* ZrW2 [Fd-3m]: PBEsol lattice constant a 7.583 Å, density 13.98 g/cm³, mean distance to the nearest neighbour 2.835 Å [expt.: a = 7.62 Å (MgCu2 type), density 14.31 g/cm³ (Cu2Mg type)]
* orthorhombic Ti2PbBaO6 [Pmm2]: PBEsol lattice constant a 3.928 Å, lattice constant b 7.843 Å, lattice constant c 4.102 Å, density 7.047 g/cm³, mean distance to the nearest neighbour 2.038 Å, shortest distance from Pb to its first shell of neighbours 2.517 Å
* hexagonal Ni6ScAsP3 [P-6m2], +1.2% uniaxial strain along [0001]: PET-OMAD-S (machine-learned potential) energy relative to the unstrained cell 1.050 meV/atom, uniaxial stress, positive in tension 2.263 GPa
* ordered PtS0.5Se1.5, atomically thin sheet: rev-vdW-DF2 (remark: doubtful) hole mass (harmonic mean over directions) 2.238 m_e
* rhombohedral AlGaAu [R-3m]: LAK density of states within about 0.2 eV of the Fermi level 0.270 states/eV per atom
* antifluorite Li2Te: rSCAN lowest optical phonon at the zone centre (negative if imaginary) 247.7 cm⁻¹
* orthorhombic Li3PO4 [Pmn2_1], on the lattice of Li3VO4: PBEsol lowest optical phonon at the zone centre (negative if imaginary) 148.9 cm⁻¹, mean electronic relative permittivity 2.517, long-wavelength refractive index (mean over directions) 1.587 [expt.: unstrained Li3PO4 (Pmn21): refractive index 1.55 (at 589 nm, least principal value, optical mineralogy)]
* Hf5Al2C3 [R-3m]: PBEsol density 10.53 g/cm³, mean distance to the nearest neighbour 2.390 Å, lattice constant a 3.253 Å, lattice constant c 50.73 Å, mean distance from the Hf site to its first shell of neighbours 2.263 Å
* monoclinic PdPt3GeSi3 [Pm]: LDA density of states within about 0.2 eV of the Fermi level 0.236 states/eV per atom
* orthorhombic AuNa2P [Cmcm], -0.5% uniaxial strain along [001]: PBE lowest optical phonon at the zone centre (negative if imaginary) 34.72 cm⁻¹
* CoCuAl [P3m1]: PET-OMat-S (machine-learned potential) (remark: without LO-TO splitting) top optical phonon 317 cm⁻¹
* orthorhombic ordered Ge0.875Si0.125 [Amm2], +4.5% shear strain between [001] and [100]: PET-OMAD-S (machine-learned potential) lowest optical phonon at the zone centre (negative if imaginary) 57.27 cm⁻¹
* rhombohedral ordered RuGe0.75Si0.25 [R3], -1% biaxial strain in the (0001) plane: PET-OMat-S+D3(BJ) (machine-learned potential) energy relative to the unstrained cell 3.431 meV/atom, mean in-plane stress, positive in tension -3.989 GPa
* cubic PbZrO3 [Pm-3m], started as Pmmm: PBEsol energy of formation -2.54 eV per atom
* W2Mg3 [Fmmm], on the lattice of W2Al3: PBE density of states within about 0.2 eV of the Fermi level 0.429 states/eV per atom
* monoclinic Y2GeSiO7 [C2/m], C2/m order with 100% unlike pairs: SevenNet-l3i5+D3(BJ) (machine-learned potential) energy of formation -2.97 eV per atom
* triclinic Zr7P4O8 [P-1], +0.5% uniaxial strain along [010]: r²SCAN calculated smallest direct gap 1.129 eV
* 8H-SiC, -0.75% biaxial strain in the (0001) plane: PBE mean electron mass 0.38 electron masses [expt.: unstrained SiC (phase not stated): electron mass 0.6 m_e]
* rhombohedral SnMgN2 [R3m]: r²SCAN volume 14.1 Å³ per atom
* orthorhombic Hf2Ca2SiCl5 [Immm]: vdW-DF2 volume 25.2 Å³ per atom
* tetragonal AlPtMo6 [P-4m2], +3% uniaxial strain along [100]: PBE density of states within about 0.4 eV of the Fermi level 0.756 states/eV per atom
* MgTi2O5 [Cmc21]: r²SCAN+rVV10 (remark: doubtful: it includes the strain energy of another functional's geometry) energy of formation -3.34 eV per atom [expt.: MgTi2O5 (Cmcm): formation enthalpy -2509.3 kJ/mol, or -3.251 eV/atom (298 K, solution calorimetry)]
* trigonal Mo4S5SeTe2 [P3m1], at 1 GPa: PBE+D3(BJ) change in volume -1.786 %
* nickeline (NiAs) [P6_3/mmc], -1% biaxial strain in the (0001) plane: PBE lowest optical phonon at the zone centre (negative if imaginary) 135.1 cm⁻¹
* W3GeV5 [Fmm2]: r²SCAN density of states within about 0.2 eV of the Fermi level 0.944 states/eV per atom
* tetragonal InYN2 [P4/mmm]: PBEsol density 7.093 g/cm³, mean distance to the nearest neighbour 2.385 Å, lattice constant a 3.372 Å, lattice constant c 4.771 Å, mean distance from the In site to its 6 nearest neighbours 2.385 Å
* Li2MgTa2O7 [I4/mmm]: PBEsol volume 11.5 Å³ per atom
* hexagonal ZnMg2O3 [P-6m2], -1% biaxial strain in the (0001) plane: mBJ mean electron mass 0.44 electron masses
* La2MnCoSi2 [P-4m2]: PW91 density of states within about 0.2 eV of the Fermi level 0.897 states/eV per atom, spin polarisation near the Fermi level -43.08 %, largest spin moment on one atom 1.220 μB
* SrMg2Bi2 [P-3m1]: PBEsol bulk modulus 36 GPa
* stannite-type SnCdCu2Se4: PBEsol lowest optical phonon at the zone centre (negative if imaginary) 45.44 cm⁻¹
* orthorhombic CoSi2 [Cmce]: PBEsol density 5.189 g/cm³, mean distance to the nearest neighbour 2.331 Å, lattice constant a 10.33 Å, lattice constant b 5.341 Å, lattice constant c 5.341 Å, mean distance from the Si site to its first shell of neighbours 2.522 Å [expt.: CoSi2 (cubic, Fm-3m): density 4.95 g/cm³]